Calculated properties

We ran HSE06 on Cs2KBiF6 (Fm-3m) and found that its theoretical band gap Eg is 6.32 eV.

When LiCa₂Al₃ (R-3m) is calculated with r²SCAN, the solar-weighted absorptance of a planar surface is 34 %, the LSPR quality factor −ε′/ε″ (λ = 250 nm) is 0.87, the reflectance at 250 nm is 57 % and the daylight transmittance at a film thickness of 10 nm is 36 %.

Experimentally, ZnCN2 (I-42d) has a volume of 13.16 Å³/atom (293 K, diffraction). We ran rev-vdW-DF2 on ZnCN2 (I-4m2) and found that its volume per atom is 13.1 A^3/atom.

When CsNbS2 (P63/mmc) is calculated with r²SCAN+rVV10 with independent particles and HSE06's gap, where absorption reaches 1 per μm (remark: by direct transitions alone, 0.71 eV above the indirect gap), the threshold energy hν for an absorption coefficient of 1 per micron is 1.30 eV.

We ran r²SCAN on ZrNi₃ (P6₃/mmc) and found that its E_form is -0.44 eV/atom.

When As₃O₃Br₃ (P31m) is calculated with r²SCAN+D4, the volume per atom is 27.4 A^3/atom.

When Li₂AuAl (F-43m) is calculated with r²SCAN, the magnetization M is 0.00 Bohr magnetons per atom.

When CsBr4Cl (Pnma) is calculated with HSE06, the theoretical band gap Eg is 3.16 eV.

We ran HSE06 on MgMnI₄ (R-3m) and found that its theoretical min. direct gap is 3.63 eV.

When V6TcSi (Pm-3) is calculated with r²SCAN, the volume per atom is 13.2 A^3/atom.

We ran r²SCAN on CrSiP (C2/m) and found that its volume per atom is 13.0 A^3/atom.

When HgZn3O4 (C2) is calculated with r²SCAN+rVV10, the volume per atom is 12.8 A^3/atom.

We ran PBE on TiMo (Fd-3m) and found that its E_form is -0.07 eV/atom.

We ran r²SCAN on ScAuBe (P-62m) and found that its volume per atom is 16.3 A^3/atom.

We ran time-dependent LDA on gamma-GeSi₂N₄ and found that its TDDFT principal electron energy-loss peak position is 24.9 eV.

When KOH (Cmc21) is calculated with r²SCAN, the magnetization M is 0.00 Bohr magnetons per atom.

We ran r²SCAN+rVV10 on NaAuTe (Pnma) (element: Na) and found that its vdW-corrected r2SCAN ω_min over optical modes at Γ and cell-doubling modes is 21 1/cm.

When dysprosium oxyfluoride (DyOF) (R-3m) is calculated with r²SCAN (remark: 4f moments left out), the magnetization M is 0.00 Bohr magnetons per atom.

Experimentally, Sr2NiWO6 (I4/m) has a band gap of 3.3 eV (powder, UV-vis diffuse reflectance). When Sr2NiWO6 (I4/m) is calculated with r²SCAN, the theoretical min. direct gap is 2.59 eV.

We ran HSE06 on Rb₄Zr₃Se₁₄ (C2/c) and found that its theoretical min. direct gap is 2.25 eV.

We ran a learned potential, quasi-harmonic to first order, on a structure that the potential relaxed and DFT didn't on Mg2Ir5SiB2 (P4/mbm) and found that its direction-averaged linear CTE at 300 K (MLIP) is 7.3 ×10⁻⁶ K⁻¹, its mean linear thermal expansion coefficient from 300 to 1000 K predicted by a machine-learning potential is 8.1 ×10⁻⁶ K⁻¹, its Grüneisen parameter γ at 300 K (MLIP) is 1.95, its (∂P/∂T)_V at 300 K from a machine-learned interatomic potential is 5.52 MPa/K, its axial thermal expansivity along a at T = 300 K using a machine-learned force field is 6.9 ×10⁻⁶ K⁻¹ and its coefficient of thermal expansion in the b direction at 300 K calculated with a machine learning interatomic potential is 6.9 ×10⁻⁶ K⁻¹.

When Lu3NiGa3Ge2 (P-62m) is calculated with r²SCAN, the E_form is -0.72 eV/atom.

When ordered Na₀.₅Li₀.₅ZnBi (P-3m1) (temperature: 300, doping: 20) is calculated with a constant relaxation time in r²SCAN with spin-orbit coupling, the n-type Seebeck coefficient S (CRTA, n = 10²⁰ cm⁻³, T = 300 K) is -102 μV K⁻¹ and the S (p-type, 10²⁰ cm⁻³, 300 K, constant τ) is 149 μV K⁻¹.

We ran PBEsol with the coupling to phonons on Zr₃Ga (Pm-3m) and found that its linear specific heat coefficient is 8.10 mJ/(mol K²).